{"compound": "Ba₂LaNbO₆", "space_group": "No. 12", "method": "PET-MAD-S 1.6+D3(BJ) (machine-learned potential)", "volume [A^3/atom]": 16, "measured": "volume = 15.61 Å³/atom (300 K, diffraction)"}
{"compound": "MoSTe", "space_group": "C2/m", "method": "rVV10", "heat of formation [eV per atom]": -0.4}
{"compound": "In₂Ga₄PAs₅", "space_group": "No. 25", "method": "TASK", "conduction-band effective mass [m_0]": 0.07}
{"compound": "Sc₂Au₄Cu₂B", "space_group": "No. 139", "method": "r²SCAN", "volume [A^3/atom]": 16}
{"compound": "Na₂CaGeCl₆", "space_group": "No. 146", "method": "PET-OMAD-S (machine-learned potential)", "elastic stiffness c44 [GPa]": 13.87, "VRH Poisson's ratio": 0.340, "longitudinal wave velocity of the polycrystalline aggregate [km s⁻¹]": 4.112, "aggregate shear-wave velocity V_S [km s⁻¹]": 2.023, "Debye temperature derived from elastic moduli [K]": 230.2}
{"compound": "LuIrSi₃", "space_group": "No. 107", "method": "HSE", "remark": "without LO-TO splitting", "highest optical phonon frequency at Γ [cm^-1]": 447}
{"compound": "NiGaP", "space_group": "No. 216", "method": "RPA@r2SCAN", "heat of formation [eV per atom]": -0.3}
{"compound": "Sc2ZnTiO6", "space_group": "R-3", "method": "GGA-PBEsol", "hole effective mass m_h* harmonically averaged over directions [m_0]": 1.063, "modulus of rigidity (Hill average) [GPa]": 66.24, "isotropic Young's modulus in the Voigt–Reuss–Hill (VRH) scheme [GPa]": 173.7, "elastic stiffness c11 [GPa]": 279.0, "elastic stiffness c12 [GPa]": 148.9}
{"compound": "Ag₃InGa₂O₆", "space_group": "No. 12", "method": "PET-OMAD-S (machine-learned potential)", "aggregate shear-wave velocity V_S [km s⁻¹]": 2.444, "Debye temperature derived from elastic moduli [K]": 350.2}
{"compound": "Cu₂ZnCl₄", "space_group": "No. 121", "method": "GGA-PBEsol", "volume [A^3/atom]": 21}
{"compound": "LiIBr₂", "space_group": "No. 194", "system": "+2% uniaxial deformation along [1-100], cell otherwise fixed", "method": "HSE", "calculated energy band gap [eV]": 1.8}
{"compound": "Ge₅SSe₂Te₂", "space_group": "No. 160", "method": "GGA-PBEsol", "remark": "doubtful", "mean nearest-neighbor separation [Å]": 2.793, "c [Å]": 48.80, "average distance from the Ge site to its 6 nearest neighbors [Å]": 2.830}
{"compound": "Na4GaI2Cl3", "space_group": "Cm", "method": "GGA-PBEsol", "remark": "doubtful", "hole effective mass m_h* harmonically averaged over directions [m_0]": 2.751}
{"compound": "antiferroelectric KCN", "method": "revPBE0", "calculated energy band gap [eV]": 7.9}
{"compound": "Li₂CaCl₂Br₂", "space_group": "No. 65", "method": "LDA", "mean clamped-ion dielectric constant": 3.156, "direction-averaged n(0)": 1.777}
{"compound": "ordered Mg₀.₈Zn₀.₂O", "space_group": "No. 71", "system": "at 2 gigapascals", "method": "TM", "volume [A^3/atom]": 9}